DFT results

With rev-vdW-DF2, we obtain for FMnO (Pnma) (ε_biax = -1.5% in the (100) plane) an electronic density of states near the Fermi level (within about 0.4 eV) of 0.213 states/eV per atom, a spin polarisation near the Fermi level of 98.03 %, a largest on-site spin moment of 3.696 μB, an elastic strain energy of 4.695 meV atom⁻¹ and an average in-plane normal stress (+ tensile, − compressive) of -4.126 GPa.

Calculations on Cd2WMoO8 (P2) (-1.2% uniaxial strain along [001]) with hybrid DFT (HSE06) yield a theoretical electronic band gap of 3.92 eV.

Calculations on Mn2CoPtNi4 (Pmm2) with DFT-PBEsol yield a volume per atom of 11.3 Å³ per atom.

With DFT (LDA), we obtain for Br3Cl3Cs2Ge2 (Cm) (ε_biax = +1.2% in the (001) plane) an a-axis lattice constant of 7.587 Å, a b lattice parameter of 7.567 Å, a unit-cell edge length c of 10.52 Å, a theoretical density of 4.163 g/cm³, an average nearest-neighbor distance ⟨d_NN⟩ of 2.752 Å and a minimum first-shell coordination distance d_min of Cs of 3.654 Å.

Experimentally, LaRhO3 (Pnma) has a band gap of 1.35 eV. With HSEsol, we obtain for lanthanum rhodium oxide (R-3c) a theoretical E_g^dir of 2.228 eV.

As measured, SrCrO4 (P21/c) has a band gap of 2.44 eV (powder, UV-visible diffuse reflectance). Calculations on SrCrO4 (I41/amd) with hybrid DFT (HSE06) yield a theoretical electronic band gap of 3.77 eV.

Calculations on Pb3ZrTi2O9 (P4/mmm) with DFT-PBE yield a m_e* of 0.77 m_e.

With rSCAN, we obtain for LaFe3B4O12 (R32) (remark: not the ground state) a largest on-site spin moment of 4.187 μB.

Measurements on RbBr (Fm-3m) find a volume of 40.65 Å³/atom (diffraction). Calculations on rubidium bromide (Pm-3m) with PBEsol+D3(BJ) yield a volume per atom of 31.6 Å³ per atom.

With DFT-PBE, we obtain for GaAl2SbAs2 (I-4m2) (at 4 GPa) (remark: without LO-TO splitting) an ω_max(Γ) of 378 cm^-1.

In the lab, CsO2 (I4/mmm) at ambient pressure shows a highest zone-centre phonon of 1136 cm⁻¹ (single crystal, Raman). With DFT (r2SCAN), we obtain for tetragonal caesium superoxide (I4/mmm) (at a pressure of 4 GPa) (remark: without LO-TO splitting) an ω_max(Γ) of 1209 cm^-1.

Calculations on Hf2Se3Te (P-3m1) with r2SCAN+D3(BJ) (remark: doubtful) yield an electronic density of states near the Fermi level (within about 0.4 eV) of 0.115 states/eV per atom.

With DFT-PBE, we obtain for an ultrathin sheet of Mo3S4Se2 a formation enthalpy of -0.83 eV atom⁻¹.

Experimentally, unstrained ZnS (β, F-43m) has a static permittivity of 8.3. Calculations on cubic zinc(II) sulfide (ε_biax = +2.4% in the (001) plane, all other strains zero) with DFT-PBEsol yield a static dielectric constant κ of 9.6.

Calculations on GaIn3S2Se2 (P3m1) (ε_biax = +3% in the (0001) plane, all other strains zero) with PET-MAD-S 1.6+D3(BJ) (machine-learned potential) yield an elastic strain energy of 14.76 meV atom⁻¹ and an average in-plane normal stress (+ tensile, − compressive) of 2.762 GPa.

With SevenNet-l3i5 (machine-learned potential), we obtain for Mn2CoPd (P4/mmm) (+2% uniaxial strain along [001]) a volume per atom of 13.5 Å³ per atom.

Calculations on Cl2IK3 (P-6m2) with DFT (LDA) (remark: without LO-TO splitting) yield an ω_max(Γ) of 195 cm^-1.

When InN (P63mc) is measured, the C12 is 104 GPa (298 K). When InN (P63mc) is measured, the C11 is 225 GPa (film, grazing-incidence inelastic x-ray scattering), the C13 is 108 GPa (film, grazing-incidence inelastic x-ray scattering) and the C33 is 265 GPa (film, grazing-incidence inelastic x-ray scattering). Calculations on hexagonal indium mononitride with GFN1-xTB (tight binding) yield a G_H of 28.55 GPa, an aggregate Young's modulus Y (VRH) of 76.22 GPa, an elastic stiffness coefficient c11 of 118.8 GPa, an elastic stiffness coefficient c12 of 57.00 GPa, an elastic stiffness coefficient c13 of 52.36 GPa and an elastic stiffness coefficient c33 of 131.1 GPa.

As measured, unstrained Ti3Al (α2 (D0_19), P63/mmc) has a = 5.78, c = 4.647 Å. As measured, unstrained Ti3Al (α2, D0_19, P63/mmc) has a density of 4.183 g/cm³. Calculations on α2-trititanium aluminide (ε_biax = -2.25% in the (0001) plane) with DFT-PBEsol yield an a-axis lattice constant of 5.555 Å, a unit-cell edge length c of 4.658 Å, a theoretical density of 4.551 g/cm³, an average nearest-neighbor distance ⟨d_NN⟩ of 2.738 Å, a minimum first-shell coordination distance d_min of Ti of 2.725 Å and a longest Ti–neighbour distance in the first coordination sphere of 2.845 Å.

With DFT-PBEsol, we obtain for magnesium palladium telluride (MgPdTe4) (P21/c) (ε_biax = -0.5% in the (010) plane) a volume per atom of 26.2 Å³ per atom.

Calculations on sodium bismuth zirconium oxide (NaBiZr2O6) (R3) (ε_biax = -2% in the (10-10) plane) with HSE06@PBE yield a theoretical electronic band gap of 4.28 eV.

Calculations on NiAs-type PtSb (P63/mmc) (keeping the MnSb lattice) with DFT-PBE yield an average nearest-neighbor distance ⟨d_NN⟩ of 2.745 Å and a mean Pt-site bond distance (CN = 8) of 2.759 Å.

Calculations on thallium telluride (Tl2Te5) (I4/m) with DFT-PBEsol yield a volume per atom of 33.6 Å³ per atom.

With rSCAN, we obtain for AsBiNbTa (Imm2) (at a pressure of 7.5 GPa) an electronic density of states near the Fermi level (within about 0.2 eV) of 0.236 states/eV per atom and an average Fermi velocity of 4.438 10⁵ m/s.

Calculations on lanthanum bismuth iron oxide (LaBiFe2O6) (R32) (ε_biax = -2.4% in the (0001) plane, all other strains zero) with DFT-PBEsol yield a magnetic moment of 0.53 μ_B/atom.

Calculations on yttrium platinum silicide (YPt2Si2) (P4/nmm) with WC yield a volume per atom of 17.1 Å³ per atom.

With PBE+U, we obtain for gadolinium manganese copper oxide (GdMn4Cu3O12) (Im-3) a volume per atom of 10.2 Å³ per atom.

Calculations on a sheet of NbSSe (+1% biaxial strain in its plane) with DFT (r2SCAN) (remark: doubtful) yield a WF of 5.80 eV.

In experiments on Fe2TiO5 (pseudobrookite, Cmcm), the band gap is 2.3 eV (single crystal, approximate value). With LAK, we obtain for iron(III) titanate (Cmc21) a theoretical electronic band gap of 1.73 eV.

With PBE+D3, we obtain for Li3Ag intermetallic (Fm-3m) a lowest optical-branch frequency at the BZ center (negative for an imaginary mode) of 187.1 cm^-1.

Experimentally, InBi (P4/nmm) has a volume of 29.88 Å³/atom (diffraction). Calculations on indium monobismuthide (Fm-3m) with DFT-PBEsol yield a volume per atom of 29.9 Å³ per atom.

As measured, Cu (Fm-3m) has a volume of 11.58 Å³/atom (diffraction). Calculations on 4H-copper (P63/mmc) with GFN1-xTB (tight binding) yield a volume per atom of 14.0 Å³ per atom.